Calculated properties

crystal & space group & theory & remark & E$_f$ [eV atom⁻¹] & lab value \\
\hline
cubic AlNi$_2$W & Fm$\bar{3}$m, no. 225 & MACE-MPA-0 (machine-learned potential) & - & -0.12 & - \\
Sn2SeS3 & R-3m & DFT-LDA & doubtful: it includes the strain energy of another functional's geometry & -0.46 & - \\
orthorhombic SiCO$_4$ & Cmmm, no. 65 & DFT-LDA & - & -1.34 & - \\
α-PbO2-type germanium dioxide & - & DFT (PBEsol) & doubtful: it includes the strain energy of another functional's geometry & -1.73 & GeO2 (phase not stated): formation enthalpy = -535 kJ/mol \\
PtNiGe & I-4m2 & PET-OMat-S (machine-learned potential) & - & -0.30 & - \\
tetragonal TiZrSr$_2$O$_6$ & P4mm, no. 99 & DFT (PBE) & doubtful: it includes the strain energy of another functional's geometry & -3.18 & - \\
Hf2ZrNbSe8 & P-4m2 & r2SCAN meta-GGA & doubtful: it includes the strain energy of another functional's geometry & -1.01 & - \\
hexagonal mercury sulfide (HgS) & P6$_3$mc, no. 186 & DFT (PBE) & - & -0.15 & HgS (phase not stated): formation enthalpy = -58.2 kJ/mol (298 K) \\
tetragonal yttrium tantalate (YTaO$_4$) & P$\bar{4}$m2, no. 115 & SevenNet-l3i5 (machine-learned potential) & - & -3.01 & YTaO4 (M' monoclinic, P2/c): formation enthalpy = -2067 kJ/mol (powder, 298 K, oxide melt solution calorimetry with literature oxide enthalpies) \\
orthorhombic ordered Sn$_{0.5}$Ge$_{0.5}$Te & Pmn2$_1$, no. 31 & r2SCAN meta-GGA & doubtful: it includes the strain energy of another functional's geometry & -0.11 & - \\
trigonal Pd$_4$HfTe$_5$Se$_5$ & P3m1, no. 156 & vdW-DF-cx & - & -0.37 & - \\
TlInPAs & Pmm2 & PBEsol+D3 & - & -0.02 & - \\
Mg2SSe & Cm & DFT (PBEsol) & - & -1.31 & - \\
trigonal Al$_3$GaIn$_2$As$_6$ & P3m1, no. 156 & DFT (PBE) & - & -0.35 & - \\
rhombohedral Co$_3$PtSi$_4$ & R3, no. 146 & RPBE & doubtful: it includes the strain energy of another functional's geometry & -0.42 & - \\
monoclinic Al$_3$InZn$_2$O$_8$ & Cm, no. 8 & DFT (PBE) & - & -2.26 & - \\